First-principles data

GGA-PBEsol run on In4AlGaAs4Sb2 (space group P3m1), -2.4% uniaxial strain along [1-100] finished: volume = 28.2 Å³/atom
PET-OMAD-S (machine-learned potential) run on Nb4CN2 (space group I4/mmm) finished: volume = 11.9 Å³/atom
PET-OMAD-S (machine-learned potential) run on SrGa2 (space group P6/mmm) finished: volume = 25.0 Å³/atom
GGA-PBEsol run on Ni3PtSi4 (space group Pm), +1.2% uniaxial strain along [001] finished: volume = 12.7 Å³/atom
PET-OMat-S (machine-learned potential) run on ordered CdS0.8Se0.2 (space group R3m) finished: volume = 26.9 Å³/atom
SCAN run on anatase (TiO2), +2% uniaxial strain along [110] finished: volume = 11.4 Å³/atom; vs observed: unstrained TiO2 (I41/amd): volume = 11.36 Å³/atom (diffraction)
r2SCAN+D3(BJ) run on InGaS2 (space group P63mc) finished: volume = 23.8 Å³/atom
PET-MAD-S 1.6 (machine-learned potential) run on Ga2AlSbAs2 (space group I-4m2) finished: volume = 24.8 Å³/atom